ordered CuBS1.5Se0.5 (space group C2, monoclinic), Te substitutional on S (Te_S) (site 2 of 2), 1 in 12; revPBE0; computed widest gap near the Fermi level 3.177 eV; computed gap between filled and empty levels 3.177 eV
cubic AlN (space group F-43m, cubic), Ag substitutional on Al (Ag_Al), 1 in 27; DFT (r2SCAN); computed widest gap near the Fermi level 2.596 eV; computed gap between filled and empty levels 0.000 eV [lab value: undoped AlN (zinc blende, F-43m): band gap 5.34 eV (indirect)]
InZn3ScO6 (space group R3m, rhombohedral), Zr substitutional on In (Zr_In), 1 in 4; hybrid DFT (HSE06); computed widest gap near the Fermi level 2.736 eV; computed gap between filled and empty levels 0.000 eV
Cs2TeI4 (space group I4/mmm, tetragonal), Bi substitutional on Te (Bi_Te), 1 in 4; optB88-vdW; computed widest gap near the Fermi level 0.680 eV; computed gap between filled and empty levels 0.680 eV
TlSrSCl (space group R3m, rhombohedral), N substitutional on S (N_S), 1 in 7; DFT-PBEsol; computed widest gap near the Fermi level 1.825 eV; computed gap between filled and empty levels 0.276 eV
In4Se3S, As substituting for Se (site 3 of 3) in a sheet, 1 in 12; HISS; computed widest gap near the Fermi level 1.224 eV; computed gap between filled and empty levels 1.180 eV; net spin moment of the cell 1 μB; largest spin moment on one atom 0.410 μB
CdCN2 (space group R-3m, rhombohedral), Ge substitutional on N (Ge_N), 3.85% Ge; hybrid DFT (HSE06) (remark: doubtful: the run may have ended in a false, metastable or unconverged electronic or spin state); computed widest gap near the Fermi level 2.408 eV; computed gap between filled and empty levels 0.000 eV; largest spin moment on one atom 0.097 μB
WCl3Br (space group C2/m, monoclinic), I substitutional on Cl (I_Cl) (2-fold site), 16.7% I; HSE06+D3(BJ); computed widest gap near the Fermi level 0.939 eV; computed gap between filled and empty levels 0.876 eV
orthorhombic AlGdO3, Cd substitutional on Al (Cd_Al), 12.5% Cd; hybrid DFT (HSE06); computed widest gap near the Fermi level 5.896 eV; computed gap between filled and empty levels 0.548 eV; net spin moment of the cell 57 μB; largest spin moment on one atom 6.936 μB [lab value: undoped AlGdO3 (Pnma): optical gap 7.08 eV (host exciton energy)]
In7P3As4 (space group Imm2, orthorhombic), neutral In-site vacancy (V_In) (site 4 of 4), 28-atom cell; DFT (r2SCAN); computed widest gap near the Fermi level 0.315 eV; computed gap between filled and empty levels 0.000 eV
HgLiCsSe2 (space group I-4m2, tetragonal); DFT-PBEsol; computed widest gap near the Fermi level 0.898 eV; computed gap between filled and empty levels 0.898 eV
monoclinic Ag2CO3, Se substitutional on C (Se_C), 1 in 6; BLYP; computed widest gap near the Fermi level 0.769 eV; computed gap between filled and empty levels 0.769 eV [lab value: undoped Ag2CO3 (monoclinic, P21/m): band gap 2.5 eV]
AlCr4AgS8 (space group F-43m, cubic), neutral Cr-site vacancy (V_Cr), 28-atom cell; HISS (remark: not the ground state; doubtful); computed widest gap near the Fermi level 0.797 eV; computed gap between filled and empty levels 0.797 eV; net spin moment of the cell 18 μB; largest spin moment on one atom 2.999 μB
matlockite-type BaFBr (space group P4/nmm); HSE06@PBE; computed widest gap near the Fermi level 6.071 eV; computed gap between filled and empty levels 6.071 eV [lab value: band gap 8.3 eV (excitation spectrum threshold)]
AgInSiSe4 (space group I-4), Hf substituting for In, 1 in 5; DD-PBE0; computed widest gap near the Fermi level 1.673 eV; computed gap between filled and empty levels 0.572 eV; net spin moment of the cell 1 μB; largest spin moment on one atom 0.428 μB
ScBiSe3 (space group R3m), Ti substituting for Sc, 25% Ti; DSH (remark: doubtful: the run may have ended in a false, metastable or unconverged electronic or spin state); computed widest gap near the Fermi level 0.650 eV; computed gap between filled and empty levels 0.000 eV